Simulation summary

formula & space group & system & functional & remark & formation energy from the elements [eV atom⁻¹] & experiment \\
\hline
HfTiO4 & P21 & - & DFT (PBEsol) & - & -3.35 & HfTiO4 (orthorhombic alpha-PbO2 type, disordered, Pbcn): formation enthalpy -2034 kJ/mol (powder, 298 K, oxide-melt solution calorimetry with tabulated oxide enthalpies) \\
ordered Hf$_{0.5}$Ti$_{0.5}$GeSi & C2 & - & DFT (PBE) & - & -0.44 & - \\
AlSc$_2$N$_3$ & C2/m & - & DFT (PBEsol) & doubtful: it includes the strain energy of another functional's geometry & -1.74 & - \\
ordered Hg$_{0.5}$Zn$_{0.5}$S & P3m1 & - & DFT (PBEsol) & - & -0.46 & - \\
GeAsSe & Pnna & - & PBE+D3(BJ) & - & -0.14 & - \\
ordered W$_{0.5}$Mo$_{0.5}$O$_2$ & Cm & - & PBE+D3(BJ) & - & -1.90 & - \\
BaBiO$_2$Cl & Cmcm & - & PBEsol+D3(BJ) & doubtful: it includes the strain energy of another functional's geometry & -2.16 & - \\
NiBNBi & P4/nmm & nanosheet, 1 layer thick & PBE+D3(BJ) & - & 0.20 & - \\
Pt2Mo-type VNi$_2$ & - & - & r2SCAN meta-GGA & doubtful: it includes the strain energy of another functional's geometry & -0.23 & - \\
YFe$_2$Si$_2$ & I4/mmm & - & DFT (PBEsol) & - & -0.75 & - \\
Li$_3$Au$_2$F$_5$ & Immm & - & DFT (PBEsol) & - & -1.91 & - \\
TiO2 & P6222 & - & r2SCAN meta-GGA & - & -3.22 & TiO2 (phase not stated): formation enthalpy -944 kJ/mol (298 K) \\
Hf$_2$SnS$_6$ & C2/m & - & r2SCAN+rVV10 & doubtful: it includes the strain energy of another functional's geometry & -1.42 & - \\
SiGeN$_2$O & P2$_1$ & - & LAK & doubtful: it includes the strain energy of another functional's geometry & -1.26 & - \\
K$_2$Al$_2$ZrO$_6$ & R$\bar{3}$m & - & MACE-MPA-0 (machine-learned potential) & - & -2.69 & - \\
SbGaSe$_2$Te & R3m & nanosheet, 1 layer thick & PBE+D3(BJ) & - & -0.21 & - \\
Hf2ZrS2Se4 & Cm & sheet, 1 layer & rVV10 & - & -1.33 & - \\
SnSb$_2$Te$_4$ & R$\bar{3}$m & - & r2SCAN+rVV10 & doubtful: it includes the strain energy of another functional's geometry & -0.18 & formation enthalpy -143.6 kJ/mol (298 K, EMF measurements) \\
HfTa$_3$O$_8$ & Pmmm & - & MACE-MPA-0 (machine-learned potential) & - & -2.95 & - \\
BiTeI & P3m1 & sheet, 1 layer & PET-MAD-S 1.6+D3(BJ) (machine-learned potential) & - & -0.46 & - \\
TiNbSi$_4$ & F222 & - & rev-vdW-DF2 & doubtful: it includes the strain energy of another functional's geometry & -0.52 & - \\
ScTaS$_6$ & Pm & - & r2SCAN meta-GGA & doubtful: it includes the strain energy of another functional's geometry & -1.15 & - \\
TbN & Fm$\bar{3}$m & - & DFT (PBE) & - & -1.66 & formation enthalpy -350 kJ/mol (powder, 298 K, oxide melt solution calorimetry) \\
Al4PAs3 & Pmm2 & - & PBE+D3(BJ) & - & -0.48 & - \\